{"compound": "zinc metagermanate", "space_group": "#51", "method": "HSE06", "calculated E_gap [eV]": 3.0}
{"compound": "CaSi(BO3)2", "space_group": "R-3", "method": "HSE06", "calculated E_gap [eV]": 7.9}
{"compound": "PuUSr₂O₆", "space_group": "#14", "method": "HSE06", "calculated E_gap [eV]": 2.4}
{"compound": "CsCl-type nickel beryllide", "method": "r2SCAN", "calculated E_gap [eV]": 0.0}
{"compound": "ReNa₂H₉", "space_group": "#62", "method": "HSE06", "calculated E_gap [eV]": 6.3}
{"compound": "CeBaK₂Br₈", "space_group": "#47", "method": "HSE06", "calculated E_gap [eV]": 1.1}
{"compound": "Zr₃YF₁₅", "space_group": "#2", "method": "r2SCAN", "calculated E_gap [eV]": 6.5}
{"compound": "TaTi₂La₂RbO₁₀", "space_group": "#99", "method": "HSE06", "calculated E_gap [eV]": 3.7}
{"compound": "K₅Cl₄F", "space_group": "#139", "method": "HSE06", "calculated E_gap [eV]": 6.3}
{"compound": "Mn₂Y₃C₆", "space_group": "#176", "method": "r2SCAN", "calculated E_gap [eV]": 0.0}
{"compound": "SrSbSe₂F", "space_group": "#129", "method": "HSE06", "calculated E_gap [eV]": 0.1}
{"compound": "TcHfBa₂O₆", "space_group": "#225", "method": "HSE06", "calculated E_gap [eV]": 2.3}
{"compound": "Ti₂PbCaO₆", "space_group": "#38", "method": "HSE06", "calculated E_gap [eV]": 3.7}
{"compound": "Al₄In₂O₉", "space_group": "#165", "method": "GW (G0W0@r2SCAN)", "calculated E_gap [eV]": 6.1}
{"compound": "2H-tungsten(IV) telluride", "method": "GW (G0W0@r2SCAN)", "calculated E_gap [eV]": 1.2, "observed": "WTe2 (1T' monolayer, Pmn21): band gap = 0.06 eV (monolayer, film, doped, ARPES)"}
{"compound": "SrAcScO4", "space_group": "I4mm", "method": "HSE06", "calculated E_gap [eV]": 4.9}
{"compound": "LaMoPO", "space_group": "P4/nmm", "method": "HSE06", "calculated E_gap [eV]": 0.0}
{"compound": "FeSi", "space_group": "C2/m", "method": "HSE06", "calculated E_gap [eV]": 0.0, "observed": "FeSi (ε, B20, P213): band gap = 0.06 eV"}
{"compound": "ZrNi₂Na₂S₄", "space_group": "#2", "method": "r2SCAN", "calculated E_gap [eV]": 0.1}
{"compound": "V₆KO₁₁", "space_group": "#4", "method": "HSE06", "calculated E_gap [eV]": 1.6}
{"compound": "YDy₂Cs₃Te₆", "space_group": "#12", "method": "HSE06", "remark": "4f levels left out", "calculated E_gap [eV]": 1.9}
{"compound": "AuLa₆Te₅", "space_group": "#12", "method": "r2SCAN+rVV10", "calculated E_gap [eV]": 0.0}
{"compound": "MnLaTeO₆", "space_group": "#15", "method": "HSE06", "calculated E_gap [eV]": 2.9}
{"compound": "Au₅CuSi", "space_group": "#123", "method": "HSE06", "calculated E_gap [eV]": 0.0}
{"compound": "SnPdMg₂", "space_group": "#123", "method": "HSE06", "calculated E_gap [eV]": 0.0}
{"compound": "MoW₂Te₂S₄", "space_group": "#187", "method": "HSE06", "calculated E_gap [eV]": 0.2}
{"compound": "trimanganese diphosphide", "space_group": "#12", "method": "HSE06", "calculated E_gap [eV]": 0.0}
{"compound": "MnZrF6", "space_group": "R-3", "method": "HSE06", "calculated E_gap [eV]": 5.9}
{"compound": "AlInSe₃", "space_group": "#169", "method": "HSE06", "calculated E_gap [eV]": 2.6}
{"compound": "MoTbB₄", "space_group": "#55", "method": "HSE06", "remark": "4f levels left out", "calculated E_gap [eV]": 0.5}
{"compound": "Rh₆Ni₅W", "space_group": "#12", "method": "HSE06", "calculated E_gap [eV]": 0.0}
{"compound": "Cu3CrO6", "space_group": "R-3", "method": "r2SCAN", "calculated E_gap [eV]": 0.0}